First-principles data

Mo1 O4 Si1 [#65]
functional: PBEsol
density of states N(E) averaged over approximately EF ± 0.2 eV: 0.335 states/eV per atom
isotropic shear modulus μ (Hill approximation): 163.2 GPa
Young's modulus E in the Hill approximation: 413.2 GPa

B1 C1 Li1 [#194], (11-20)-oriented surface, thickness t = 6.9 Å
functional: PBE
ionisation energy: 4.47 eV

WSeS [C2/m], sheet, 1 layer
functional: PBE
calculated VBM–CBM gap: 1.72 eV
measured: WSeS (P3m1): optical gap = 1.9 eV (film, 1 layer, 0 K, photoluminescence)

MgCd2ZnO4 [Pm], neutral Cd vacancy (site 1 of 2), 32-atom cell
functional: PBEsol
average outward breathing displacement of the defect's nearest neighbours: 0.202 Å
maximum atomic displacement in the host lattice: 0.469 Å

Nb1 O8 Ta1 Y2 [#5], Ca on the Y site (CaY) (site 1 of 2), 1 in every 4 substituted
functional: AM05
remark: doubtful
total spin magnetic moment of the cell: 0.399 Bohr magnetons
maximum spin magnetic moment on a single atom: 0.041 Bohr magnetons

Nb1 Ta1 Tc2 [#225], (1 1 0)-oriented surface, thickness t = 9.0 Å
functional: PBE
work function φ: 4.56 eV

Mo1 Ta2 W2 [#8]
functional: EAM (force field)
isotropic shear modulus μ (Hill approximation): 108.7 GPa
Young's modulus E in the Hill approximation: 284.5 GPa
ν_VRH: 0.309
longitudinal acoustic velocity (polycrystalline average): 4.877 km s⁻¹
transverse sound velocity vt of the polycrystalline aggregate: 2.563 km s⁻¹
θD from the mean sound velocity: 334.7 K

Si1 Ti1 [#65]
functional: LDA
remark: doubtful: it includes the strain energy of another functional's geometry
formation energy per atom: -0.64 eV/atom
measured: Si1 Ti1 (orthorhombic, Pnma): formation enthalpy = -39.2 kcal/mol, or -0.85 eV/atom

Sb2 Te3 [#71]
functional: PBEsol
a: 4.305 Å
lattice constant b: 6.238 Å
c-axis lattice parameter: 22.79 Å

I1 Ni2 P1 [#8], (0 1 0)-oriented surface, thickness t = 7.4 Å
functional: PBE
density of states N(E) averaged over approximately EF ± 0.2 eV: 0.557 states/eV per atom

TlInP2S7 [C2]
functional: HSE06@PBE
calculated widest gap in the density of states around EF: 2.661 eV
calculated E_LUMO − E_HOMO: 2.661 eV

C1 Hf2 N3 Ti2 [#166]
functional: PET-MAD-S 1.6 (machine-learned potential)
isotropic shear modulus μ (Hill approximation): 145.3 GPa
Young's modulus E in the Hill approximation: 357.5 GPa
elastic stiffness constant C11: 399.1 GPa
elastic stiffness constant C12: 105.6 GPa
elastic stiffness constant C13: 151.1 GPa
elastic stiffness constant C33: 372.5 GPa

Ge2 O8 Si1 Sn1 [#1], neutral Si-on-Ge antisite (SiGe) (site 1 of 2), 36-atom supercell, referenced to the pure elements
functional: PBEsol+D3(BJ)
remark: doubtful: it includes the strain energy of another functional's geometry
E_f: -3.43 eV

Mg1 O2 Zn1 [#166], neutral Mg-site vacancy (VMg), -1.5% equibiaxial strain in (0001) ∥ cubic {111}, supercell size: 28 atoms, pure elemental reservoirs
functional: PBEsol
E_f: 7.10 eV

Al2 C1 O1 [#187], (11-20)-oriented surface, thickness t = 8.6 Å
functional: HSEsol
conduction band minimum below the vacuum level: 2.52 eV

Ge5 S1 Te4 [#8], (0 1 0)-oriented surface, thickness t = 8.2 Å
functional: LDA
ionisation energy: 4.86 eV

Ga1 In3 P2 Sb2 [#35]
functional: r²SCAN
atomic volume: 28.7 Å³ per atom

Rb2SiF6 [Fm-3m], (110) surface, 9.2 Å film
functional: r²SCAN
mean nearest-neighbour distance: 1.968 Å
minimum nearest-neighbour distance: 1.680 Å

Ge2Bi3SbTe8 [Pm], sheet, 1 layer
functional: HSE06@PBE
ionisation energy: 5.31 eV

C1 N2 Ti3 [#139]
functional: r2SCAN+rVV10
remark: doubtful: it includes the strain energy of another functional's geometry
formation energy per atom: -1.74 eV/atom

Mo1 Te4 W1 [#51], freestanding sheet, 2 monolayers
functional: rSCAN
harmonic mean of the directional hole effective masses: 0.531 m₀

Fe [#225], (1 1 0)-oriented surface, thickness t = 12.0 Å
functional: PBE
remark: doubtful
density of states N(E) averaged over approximately EF ± 0.2 eV: 1.835 states/eV per atom

Mg1 O4 Zn3 [#8], (0 1 0)-oriented surface, thickness t = 6.6 Å
functional: PBE
ionisation energy: 5.92 eV

Hf1 O4 Zr1 [#7]
functional: MACE-MPA-0 (machine-learned potential)
atomic volume: 11.5 Å³ per atom